Computed values

Q: What does PET-OMAD-S+D3(BJ) (machine-learned potential) give for a sheet of Cu2WS4 [P-42m] (3 layers)?
A: The energy of cleavage is 0.59 J/m2.

Q: What does DFT (r2SCAN) give for the (010) surface of Th2SiGe [Pmc21] (17.6 Å film)?
A: The surface energy γ is 1.51 J/m2.

Task: estimate the DFT (r2SCAN) result for the (010) surface of Na6ZnSn2 [C2/m] (11.0 Å film).
Answer: EA 3.02 eV

Q: What does WC give for an In substitutional on Si (In_Si) (site 2 of 4) in Si6CGe5 [Pmm2, orthorhombic] (1 out of 12) (remark: doubtful)?
A: The net spin magnetization integrated over the cell is 0.000 μB and the maximum spin magnetic moment on a single atom is 0.000 μB.

Q: What does vdW-DF-C09 give for Ga3AlN2As2 [P3m1]?
A: The D(E) averaged from about 0.4 eV below to about 0.4 eV above EF is 0.134 states/eV per atom.

Q: What does DFT-PBE give for the (11-20) surface of NbTiN2 [P3m1, trigonal] (d_slab = 9.6 Å)?
A: The D(E) averaged from about 0.2 eV below to about 0.2 eV above EF is 0.545 states/eV per atom.

Task: estimate the DFT-PBEsol result for the (001) surface of ScGaO3 [Pnma, orthorhombic] (d_slab = 5.0 Å).
Answer: computed Eg 2.97 eV

Task: estimate the HSE06@PBE result for the (001) surface of germanium [Cmcm, orthorhombic] (H-capped slab of thickness 13.2 Å) (remark: doubtful: the k-points may have missed a band edge, or a crossing of bands).
Answer: computed lowest direct bandgap 0.911 eV

Q: What does EAM (force field) give for titanium aluminide [C2/m, monoclinic] (remark: doubtful: it relaxed to a cell whose proportions differ from the given one's by over 8%)?
A: The average volume per atom is 17.6 A^3/atom.

Q: What does DFT (LDA) give for In3GaSe3S [P3m1]?
A: The computed widest gap in the density of states around EF is 0.308 eV and the computed electronic gap between occupied and empty levels is 0.308 eV.

Task: estimate the DFT-PBE result for a W substitutional on Ti (W_Ti) (site 2 of 2) in HfTiN2 [P2/m, monoclinic] (1 out of 6).
Answer: a 4.413 Å, lattice constant b 4.417 Å, length of lattice vector c 6.990 Å, average distance from the impurity site to the 6 nearest atoms 2.241 Å and relative variation of the volume per atom 0.227 %

Q: What does HSE06+D3(BJ) give for MgZnO2 [R-3m]?
A: The computed lowest direct bandgap is 4.818 eV.
As measured, MgZnO2 (alloy, P63mc) has a band gap of 4.5 eV (film).

Task: estimate the PBE+D3(BJ) result for a sheet of TiVS4 [P2/m] (1 layer).
Answer: E_form -1.06 eV atom⁻¹

Task: estimate the optB88-vdW result for an isolated sheet of Sc2Ge2S5 [P-3m1, trigonal] (layer count 1).
Answer: ionisation energy 6.23 eV

Task: estimate the DFT-PBE result for the (110) surface of SnS2 [I-42d] (6.1 Å film).
Answer: computed lowest direct bandgap 1.218 eV
In experiments on bulk SnS2 (CdI2 type, P-3m1), the smallest direct gap is 2.88 eV (single crystal, forbidden direct transitions, optical absorption).

Q: What does PET-OMAD-S (machine-learned potential) give for the (100) surface of HfZrN2 [Pmmn, orthorhombic] (d_slab = 9.4 Å)?
A: The surface energy γ is 2.53 J/m2.

Task: estimate the MACE-MPA-0 (machine-learned potential) result for Pb5S3Te2 [R-3m, rhombohedral].
Answer: G_VRH 21.92 GPa, Hill-averaged Young's modulus 56.25 GPa, elastic stiffness coefficient c11 71.27 GPa, elastic stiffness coefficient c12 25.48 GPa, elastic stiffness coefficient c13 34.00 GPa and elastic stiffness coefficient c33 59.82 GPa

Q: What does PET-OMat-S (machine-learned potential) give for WRu [R-3m]?
A: The average volume per atom is 15.1 A^3/atom.

Task: estimate the LAK result for the (001) surface of monoclinic silver carbonate (d_slab = 15.0 Å).
Answer: ionisation energy 6.43 eV

Q: What does DFT-PBE give for KLiTaNbO6 [F-43m, cubic] (remark: doubtful: it includes the strain energy of another functional's geometry)?
A: The energy relative to the composition-weighted average of K2TaNbO6 and Li2TaNbO6 in their Fm-3m forms is 4.336 meV/atom.

Q: What does AM05+U give for anti-CdI2-type dititanium oxide?
A: The D(E) averaged from about 0.2 eV below to about 0.2 eV above EF is 0.363 states/eV per atom and the mean magnitude of the group velocity on the Fermi surface is 3.929 10⁵ m/s.

Task: estimate the PBE+D3(BJ) result for an isolated sheet of CdSiS3 [P3m1, trigonal] (2 layers thick).
Answer: computed Eg 0.00 eV

Q: What does DFT (LDA) give for a neutral Zr interstitial in Zr4H7O [P-43m] (24-atom cell, from the pure elements) (remark: doubtful: it includes the strain energy of another functional's geometry)?
A: The defect formation enthalpy ΔHf is 5.28 eV.

Task: estimate the PBE+D3(BJ) result for HfSeS [P2/m, monoclinic].
Answer: energy relative to the composition-weighted average of HfS2 and HfSe2 in their P-3m1 forms 3.076 meV/atom